First-principles data

Q: What does DFT (PBEsol) give for HfInS2 in No. 166?
A: The cell volume per atom is 22.1 Å^3/atom.

As measured, PbF4 (I4/mmm) has a volume of 14.48 Å³/atom (diffraction).
Q: What does r2SCAN+rVV10 give for PbF4 in No. 139?
A: The cell volume per atom is 14.1 Å^3/atom.